Calculated properties

According to r²SCAN, copper scandium oxide in P6̄m2 has an atomic volume of 12 Å³/atom. In experiments on CuScO2 (P63/mmc), the volume is 12.77 Å³/atom (50 K, diffraction).
At the GGA-PBEsol level, AsCdClZn in R3m (at 1 GPa) shows an atomic volume of 25 Å³/atom.
At the rev-vdW-DF2 level, ordered NiCl₁.₅Br₀.₅ in C2/m (+1% biaxial strain in the (001) plane) shows a maximum distance from Ni to its first-shell neighbors of 2.517 Å and a strain perpendicular to the (001) plane of -0.722 %.
At the DFT-LDA level, intermetallic NiSc in Pm3̄m (+1.5% biaxial strain in the (001) plane) (remark: without LO-TO splitting) shows a highest-frequency Γ mode without LO–TO splitting of 192 cm⁻¹.
At the GGA-PBEsol level, an ultrathin sheet of titanium(IV) sulfide (on the lattice of TiSe2) (remark: without LO-TO splitting) shows a highest-frequency Γ mode without LO–TO splitting of 358 cm⁻¹.
According to revPBE, BiAlO₃ (bismuth aluminum oxide) in R3m (+1.5% biaxial strain in the (0001) plane) has an average electron effective mass of 0.32 mₑ.
According to rev-vdW-DF2, CHfNSi in Cm (remark: doubtful: it includes the strain energy of another functional's geometry) has a formation enthalpy of -0.6 eV/atom.
According to GGA-PBEsol, zinc sulphide in P6₃mc (+0.8% biaxial strain in the (0001) plane) has an average electron effective mass of 0.17 mₑ. When unstrained ZnS (hexagonal (C6v)) is measured, the electron mass is 0.28 m_e (single crystal).
At the mBJ level, aluminium niobate in P4̄m2 (at 4 GPa) shows a calculated direct band gap of 2.953 eV.
According to GGA-PBEsol, a sheet of TiSnS2Se2 has an a of 3.526 Å, a lattice parameter b of 6.399 Å, a mean distance to the closest neighbouring atom of 2.494 Å and a distance between the outermost atomic planes of 3.022 Å.
At the non-SCC DFTB (tight binding) level, beta-quartz silicon dioxide (-3.6% uniaxial strain along [1-100], other dimensions held) shows a strain energy per atom of 10.79 meV atom⁻¹ and a uniaxial normal stress (compression negative) of -7.347 GPa.
According to revTPSS, VMoN₂ (vanadium molybdenum nitride) in P3̄m1 has a DOS near EF (about ±0.2 eV) of 0.467 states/eV per atom and an average vF of 4.960 10⁵ m/s.